orthorhombic Al2 B3 N8 Sc3 (Pmm2), fixed Ga3Al2B3N8 cell by PBE+D3(BJ) => calculated bandgap energy 0.35 eV
Cs2TiF6 (P-3m1) by r2SCAN => polycrystalline shear modulus in the Voigt-Reuss-Hill approximation 12.86 GPa, VRH-averaged elastic modulus E 33.29 GPa, stiffness matrix element C11 50.10 GPa, stiffness matrix element C12 22.29 GPa, stiffness matrix element C13 17.74 GPa
Mo (Im-3m) by PBEsol => bulk modulus B_0 281 GPa [lab value: bulk modulus = 272 GPa]
orthorhombic Si4 Ti3 Zr1 (Pmm2) by PBE => ΔH_f -0.51 eV per atom
tetragonal La1 P2 Ru2 (I4/mmm), biaxial ε_∥ = -2.4%, (110) plane by r2SCAN => relative change in the (110) interplanar spacing 1.046 %
rutile nickel fluoride (P42/mnm), biaxial ε_∥ = +1.6%, (001) plane by r2SCAN => lattice parameter a 4.719 Å, c 3.020 Å, density ρ 4.775 g/cm^3, average distance from each atom to its closest neighbor 2.007 Å, minimum first-shell coordination distance d_min of Ni 2.007 Å, relative change in the (001) interplanar spacing -1.396 % [lab value: unstrained NiF2 (P42/mnm): density = 4.72 g/cm³ (pycnometry in benzene); unstrained NiF2 (tetragonal, P42/mnm): a = 4.651, c = 3.084 Å]
S1 Se1 Zr1, two-dimensional structure, both in-plane lattice constants changed by +2% by PBEsol (remark: without LO-TO splitting) => highest phonon wavenumber at q = 0 (without LO–TO splitting) 306 cm-1
rhombohedral Ag4 Au1 Cd2 Pd1 (R-3m) by BLYP => V/N 19.7 A^3/atom
InGa2N2As (Imm2) by PET-MAD-S 1.6 (machine-learned potential) => polycrystalline shear modulus in the Voigt-Reuss-Hill approximation 42.95 GPa, VRH-averaged elastic modulus E 114.8 GPa, VRH Poisson's ratio 0.337, empirically estimated Vickers hardness 6.485 GPa, longitudinal sound speed in the polycrystalline material 5.306 km/s, isotropic aggregate V_S 2.633 km/s
trigonal As1 Ga2 In1 P2 (P3m1), pressure: 6 GPa by HSE06 => calculated lowest direct bandgap 1.437 eV
ScTaV2Re2 (Imm2), at 4 GPa by PBEsol => density of states within about 0.2 eV of the Fermi energy 0.453 states/eV per atom
cubic B3 In1 P4 (P-43m) by PET-OMAD-S (machine-learned potential) => V/N 14.6 A^3/atom
18H-silicon carbide (P3m1) by PET-OMAD-S+D3(BJ) (machine-learned potential) => V/N 10.2 A^3/atom [lab value: SiC (27-layer polytype, R3m): volume = 10.34 Å³/atom (diffraction)]
Er2TbCo13C2 (P6/mmm) by PBE => ΔH_f -0.15 eV per atom
ZrWSi2 (Pmmm) by LDA (remark: doubtful: the k-mesh, or the interpolation on it, may be too coarse) => density of states within about 0.2 eV of the Fermi energy 0.558 states/eV per atom
zinc-blende beryllium selenide (F-43m) by PET-OMat-S (machine-learned potential) => longitudinal sound speed in the polycrystalline material 5.875 km/s, isotropic aggregate V_S 3.557 km/s, Θ_D (elastic) 452.0 K